formula	space group	system	theory	remark	volume [Å³ per atom]	experimental value
Ce2RhGe	P21/m	-	MACE-MPA-0 (machine-learned potential)	-	23.5	-
Hf10Si6C	P-31m	-	PBEsol	-	17.0	-
K5HCl4	R-3m	-	HSE06	-	30.4	-
silver gallium sulfide (AgGaS2)	P3m1	-	r2SCAN	-	18.9	AgGaS2 (I-42d): volume = 21.30 Å³/atom (diffraction)
ScLiAlSn	Pmmm	-	HSE12s	-	19.0	-
sodium pyrosilicate (Na6Si2O7)	P2/c	(001) in-plane biaxial strain of +2%	PBEsol	-	13.3	-
SnMoSe4	Cm	at p = 8 GPa	LDA	-	19.4	-
YScSn6	P4/mmm	-	N12	-	24.1	-
C5H6IN3O2	P212121	at 1 GPa	rVV10	-	11.3	C5H6IN3O2 (P212121) at ambient pressure: volume = 12.28 Å³/atom (173 K, diffraction)
Li4Nb4SO7	Cm	(001) in-plane biaxial strain of +1.5%	PBEsol	-	10.5	-
SnSi7C2Ge6	R3m	-	PBEsol	-	19.1	-
Mn2Fe5Al	I4/mmm	-	HSE06	doubtful: the cell isn't fully relaxed	12.8	-
Pd3Tl2SeS	R3m	-	HSE06	-	20.6	-
ScPb2TaO6	P4/mmm	at p = 16 GPa	revTPSS	-	12.4	-
NbMoSi	Pnma	-	PBEsol	-	15.2	-
GaAl4N2P3	R3m	(10-10) in-plane biaxial strain of -0.8%	BEEF-vdW	-	16.6	-
Ge2Zn2STe3	P4/mmm	-	PBEsol	-	22.7	-
Ti2TaNbCo12	P4/mmm	uniaxial strain ∥ [100]: +0.8%	r2SCAN	-	11.4	-
InGa2AlAs4	Pm	uniaxial strain ∥ [100]: -0.75%	PBEsol	-	24.1	-
Pb3Mg3S2Se4	P-3m1	-	PBEsol	-	23.4	-
Y3ZnGa2	I4/mmm	(001) in-plane biaxial strain of +3%	r2SCAN	-	23.3	-
WSi	P213	-	r2SCAN	-	14.4	-
In2AlSb3	Cmcm	-	PBEsol	-	25.5	-
Cr2NiB2	Immm	-	PBEsol	-	8.6	-
Hf2Rh2Zn	P4/mbm	-	r2SCAN	-	17.4	-
LuCuP2	P4/nmm	-	HSE06	-	16.2	-
rhombohedral Bi	R-3m	+1.5% uniaxial strain along [11-20]	PET-OMat-S (machine-learned potential)	-	36.9	unstrained Bi (R-3m): volume = 34.99 Å³/atom (4 K, diffraction)
MnFe	Pm-3m	-	PET-OMat-S (machine-learned potential)	-	11.1	-
InAl3As2P2	P3m1	-1% uniaxial strain along [11-20]	OFR2	-	22.6	-
ε-tricobalt nitride	-	(10-10) in-plane biaxial strain of +1.6%	PBEsol	-	9.4	-
Sc2TaNbO8	Pnc2	at p = 12 GPa	r2SCAN	-	11.0	-
Au3In2	Fddd	-	PBEsol	doubtful: it relaxed to a cell whose proportions differ from the given one's by over 8%	20.4	-